Simulation summary

Compound  Space group  Method  Remark  top zone-centre optical mode [1/cm]  measured
perovskite MnRbF3  No. 221  r2SCAN+U  without LO-TO splitting  380  highest zone-centre phonon = 379.3 cm⁻¹ (single crystal, infrared reflectivity at room temperature)
monoclinic AgKP2O6  No. 14  DFT (r2SCAN)  without LO-TO splitting  1270  -